1. NaCl-type magnesium telluride, (110) face, film 4.2 angstroms in thickness: PET-OMAD-S (machine-learned potential) surface energy 0.37 J/m2
2. GaAl2AsSb2 (Imm2), (010) face, film 19.1 angstroms in thickness: PBE0@PBE calculated direct band gap 1.962 eV
3. KNaLi6Pb2O8 (P1): GGA-PBEsol formation enthalpy -1.56 eV atom⁻¹
4. θ-TaN (P-6m2), (11-20) surface, 7.3 Å film: GGA-PBE work function φ 4.47 eV [experimental value: TaN (phase not stated): work function = 4.3 eV (film, approximate, gate metal)]
5. 4H-zinc sulfide, (11-20) face, film 3.8 angstroms in thickness: LDA ionization energy 6.24 eV [experimental value: ZnS (phase not stated): ionisation energy = 7.5 eV (photothreshold)]
6. Cu2Al3 (Immm): GGA-PBEsol a-axis lattice constant 2.732 Å, lattice parameter b 3.624 Å, c lattice constant 13.96 Å, mass density 5.000 g/cm^3, nearest-neighbor distance averaged over all atoms 2.631 Å, closest atom–atom distance 2.623 Å
7. PtNiAl2 (I4/mmm): revTPSS N(E) within ~0.4 eV of EF 0.409 states/eV per atom
8. Ta2NbRu9 (Cmmm): PW91 N(E) within ~0.4 eV of EF 1.114 states/eV per atom
9. HfSTe (P3m1): LDA N(E) within ~0.4 eV of EF 0.176 states/eV per atom
10. CrFeNiCu (P4mm), (110) face, film 5.2 angstroms in thickness: PET-OMat-S (machine-learned potential) surface energy 2.15 J/m2
11. Mg2InAl3O8 (Cm): GGA-PBE a-axis lattice constant 16.93 Å, lattice parameter b 3.204 Å, c lattice constant 5.576 Å
12. α-PbO2-type titanium dioxide, (001) face, film 7.4 angstroms in thickness: GGA-PBE surface energy 1.12 J/m2 [experimental value: TiO2 (rutile, P42/mnm): mean surface energy = 2.2 J/m² (anhydrous surface)]
13. 1T-tantalum disulfide (P-3m1), Br substituting for S (BrS), on 1 of 18 sublattice sites: GGA-PBE N(E) within ~0.4 eV of EF 0.354 states/eV per atom
14. NbPS (Immm), (001) face, film 11.9 angstroms in thickness: GGA-PBEsol N(E) within ~0.2 eV of EF 0.324 states/eV per atom
15. ordered TiGa0.5Al0.5 (Cmmm), neutral Ga vacancy (VGa), 32-atom supercell, elemental reference states: GGA-PBE formation energy E_f 2.61 eV
16. NaBi (P4/mmm), Zr substituting for Na, 1 in 16: GGA-PBE N(E) within ~0.4 eV of EF 0.403 states/eV per atom
17. ordered Ga1.5Al0.5O3 (Cm), neutral Al-on-Ga antisite (AlGa) (site 3 of 3), 30-atom supercell, elemental reference states: GGA-PBEsol (remark: doubtful: it includes the strain energy of another functional's geometry) formation energy E_f -2.66 eV
18. HfSnS3Se, 2D sheet: GGA-PBEsol (remark: doubtful) work function φ 6.08 eV
19. Nb2AlC MAX phase (P63/mmc), B substituting for C, 25% B: LDA N(E) within ~0.4 eV of EF 0.376 states/eV per atom
20. ilmenite-type lithium niobate: MACE-MPA-0+D3(BJ) (machine-learned potential) cell volume per atom 11.3 Å3/atom [experimental value: volume = 11.26 Å³/atom (diffraction)]
21. InBAl2Sb3P (Amm2): GGA-PBEsol formation enthalpy 0.06 eV atom⁻¹
22. CuAu-ordered Al0.5Ga0.5As (P-4m2), neutral Ga vacancy (VGa), supercell of 32 atoms: GGA-PBE (remark: doubtful: the moment doesn't fit the electron count, so bands are partly filled on this k-mesh) calculated maximum bandgap in the neighbourhood of the Fermi energy 0.654 eV, calculated occupied-unoccupied gap 0.000 eV
23. CuAu-ordered AlInAs2 (P-4m2): PW91 alloy formation enthalpy from the F-43m parent compounds InAs and AlAs 14.96 meV atom⁻¹
24. ScGe2SbSe5 (P3m1), 2D sheet, 1L nanosheet: HSE06 (remark: doubtful) E_vac − E_CBM 5.36 eV